Calculated properties

Crystal  Symmetry  System  Method  Remark  Result  experiment
hexagonal Ge2Sb2Te5  P-3m1  +1.5% shear strain between [1-100] and [0001]  BEEF-vdW  doubtful: the k-mesh, or the interpolation on it, may be too coarse  density of states within about 0.2 eV of the Fermi energy 0.130 states/eV per atom  -
Ti4NiAg  P4/mmm  -1% biaxial strain in the (110) plane  PET-OMat-S (machine-learned potential)  -  volume per atom 15.9 A^3/atom  -
UNiCu4  No. 216  -  MACE-MPA-0 (machine-learned potential)  -  min. optical phonon freq. at Γ (imag. as negative) 88.44 cm^-1  -
HfV2SiC4  No. 156  -  PBEsol  -  volume per atom 11.8 A^3/atom  -
Ti3Sn  Pm-3m  -  PET-OMat-S (machine-learned potential)  -  Voigt–Reuss–Hill shear modulus 26.34 GPa; Hill-averaged Young's modulus 72.31 GPa; elastic constant C11 101.7 GPa; elastic constant C12 90.90 GPa; elastic constant C44 64.16 GPa; Poisson's ratio (Voigt–Reuss–Hill average) 0.372  -
FeMnO3  No. 11  at 8 gigapascals  MACE-MPA-0 (machine-learned potential)  -  volume per atom 10.4 A^3/atom  -
chalcopyrite CuGaTe2  -  under uniaxial strain of +0.5% in the [110] direction  GW (G0W0@PBE)  -  calculated E_g 0.95 eV  unstrained CuGaTe2 (chalcopyrite, I-42d): band gap = 1.23 eV
TaRu2Al2Ge  No. 139  -  PBEsol  -  E_form -0.46 eV per atom  -
TaNb2WC4  No. 160  -  r²SCAN+rVV10  -  E_form -0.49 eV per atom  -
MoCo4Cu  No. 97  -  LDA  -  density of states within about 0.2 eV of the Fermi energy 1.312 states/eV per atom; electron spin polarization in an energy window around E_F -42.70 %; maximum site-projected spin moment 0.745 μB  -
Fe6GaAl  No. 123  -  r²SCAN  -  volume per atom 12.1 A^3/atom  -
YPdAl5  P4/mmm  -  PET-OMAD-S (machine-learned potential)  -  min. optical phonon freq. at Γ (imag. as negative) 127.2 cm^-1  -
Rb3NaS2  P-4m2  on the lattice of Cs3NaS2  HLE16  -  calculated direct band gap 3.138 eV  -
Ba4In4AsP3  Pm  -  r²SCAN  -  E_form -0.97 eV per atom  -
KSmS2  R-3m  -  PBEsol  -  polycrystalline longitudinal sound velocity 4.197 km s⁻¹; isotropic aggregate V_S 2.378 km s⁻¹; Debye characteristic temperature from elastic data 264.9 K  -
Mn3AuN  No. 115  biaxial ε_∥ = +3%, (110) plane  LDA  -  magnetization M 0.00 Bohr magnetons per atom  -
PdPt4  C2/m  at 12 GPa  LAK  -  calculated E_g 0.00 eV  -
CrPt4Ni3  I4/mmm  -3.6% uniaxial strain along [001], other dimensions held  PBEsol  -  mean NN distance 2.565 angstrom; shortest Ni nearest-neighbour distance 2.562 angstrom; maximum first-shell Ni–neighbour separation r_max 2.678 angstrom  -
B19 MoRh  -  -  AM05  -  density of states within about 0.2 eV of the Fermi energy 0.792 states/eV per atom; mean magnitude of the group velocity on the Fermi surface 5.032 10⁵ m/s  -
Ni3Au2AgBi2  Amm2  on the lattice of Ni3Au2AgSn2  r²SCAN  -  calculated E_g 0.00 eV  -
TiCo4Pt  F-43m  -1.5% biaxial strain in the (111) plane, other dimensions held  EAM (force field)  -  strain energy per atom 8.651 meV per atom; average in-plane normal stress (+ tensile, − compressive) -7.613 GPa  -
Ni7PtSn8  No. 164  under uniaxial strain of -2.25% in the [1-100] direction  optB88-vdW  -  calculated E_g 0.00 eV  -
ZrS  No. 129  under uniaxial strain of +2% in the [100] direction  HSE06  -  calculated E_g 0.00 eV  unstrained ZrS (NaCl type, Fm-3m): band gap = 0 eV (a metal, no gap)
Ag2Co5Cu  No. 65  -  HSE06  doubtful: it includes the strain energy of another functional's geometry  E_form 0.18 eV per atom  -
CdGa4Sb4S  R3m  +1.6% uniaxial strain along [11-20]  vdW-DF2  -  volume per atom 32.3 A^3/atom  -
C4H12Br4FeP  No. 216  at 0.5 gigapascals  HISS  -  harmonic average of the effective mass of holes over crystal directions 1.003 m₀; maximum site-projected spin moment 4.067 μB  -
HfCo2Sn  No. 131  AFM, alternating (100) planes  PBEsol  -  volume per atom 14.7 A^3/atom  HfCo2Sn (Fm-3m): volume = 15.03 Å³/atom (diffraction)
Mn2Fe5Pd3  No. 10  -  PBEsol+DMFT  -  maximum long-time d-shell magnetic moment in the paramagnetic phase 2.574 μB; largest instantaneous d-shell moment m_inst 2.781 μB  -
ZrTeFI  No. 160  keeping the ZrTeHI lattice  rVV10  -  elastic constant C33 66.21 GPa; elastic constant C44 10.51 GPa; Poisson's ratio (Voigt–Reuss–Hill average) 0.344  -
Ni4SnSb  P4mm  +4.5% shear strain between [001] and [110]  MS-PBEl  -  density of states within about 0.2 eV of the Fermi energy 0.687 states/eV per atom  -
NiPbH6  No. 166  -  revTPSS  -  calculated direct band gap 2.675 eV  -
Co4Pd3Ni  No. 71  -  SCAN+rVV10  -  calculated E_g 0.00 eV  -